Relaxed structures from a DFT study of Ge (Fd-3m) with Mn on 1.56% of the Ge sites (6.8×10²⁰ cm⁻³); periodic array of neutral dopants, at the undoped r2SCAN lattice

They can include metastable forms, forms that only their symmetry keeps from distorting, and reference structures, such as a clean host or a free molecule. Many lattices were held, and may come from another functional.

A doped cell (63 Ge and 1 Mn atoms, net moment 3.3 μB), relaxed in r2SCAN on the undoped crystal's lattice:
64
Lattice="11.353 0 0 0 11.353 0 0 0 11.353" pbc="T T T"
Ge 0.713 0.7 0.709
Ge 6.388 0.724 0.706
Ge 3.549 3.548 0.706
Ge 9.215 3.551 0.708
Ge 0.71 6.387 0.706
Ge 6.391 6.391 0.704
Ge 3.552 9.229 0.705
Ge 9.238 9.226 0.708
Ge 4.963 2.133 2.133
Ge 10.645 2.13 2.12
Ge 2.13 4.968 2.127
Ge 7.804 4.975 2.132
Ge 4.97 7.808 2.126
Ge 10.648 7.802 2.133
Ge 2.137 10.642 2.133
Ge 7.809 10.648 2.12
Ge 3.549 0.712 3.546
Ge 9.227 0.712 3.545
Ge 0.709 3.548 3.545
Ge 6.39 3.547 3.548
Ge 3.549 6.389 3.547
Ge 9.226 6.388 3.545
Ge 0.707 9.23 3.548
Ge 6.391 9.229 3.544
Ge 2.135 2.133 4.96
Ge 7.81 2.129 4.971
Ge 4.969 4.969 4.967
Ge 10.647 4.975 4.96
Ge 2.129 7.809 4.967
Ge 7.806 7.803 4.959
Ge 4.965 10.645 4.959
Ge 10.642 10.649 4.972
Ge 0.71 0.724 6.385
Ge 6.389 0.701 6.384
Ge 3.551 3.547 6.387
Ge 9.238 3.549 6.384
Ge 0.707 6.392 6.387
Ge 6.392 6.386 6.386
Ge 3.547 9.232 6.386
Ge 9.213 9.228 6.385
Ge 4.974 2.127 7.805
Ge 10.643 2.13 7.807
Ge 2.136 4.976 7.8
Ge 7.809 4.961 7.806
Ge 4.965 7.804 7.799
Ge 10.641 7.814 7.807
Ge 2.122 10.647 7.806
Ge 7.807 10.648 7.805
Ge 3.548 0.711 9.222
Mn 9.225 0.711 9.224
Ge 6.386 3.549 9.234
Ge 0.712 3.551 9.21
Ge 3.551 6.39 9.22
Ge 9.226 6.386 9.223
Ge 0.71 9.226 9.236
Ge 6.388 9.227 9.21
Ge 2.124 2.13 10.64
Ge 7.808 2.132 10.641
Ge 4.963 4.976 10.643
Ge 10.645 4.963 10.64
Ge 2.137 7.801 10.643
Ge 7.81 7.814 10.638
Ge 4.975 10.648 10.639
Ge 10.644 10.647 10.642
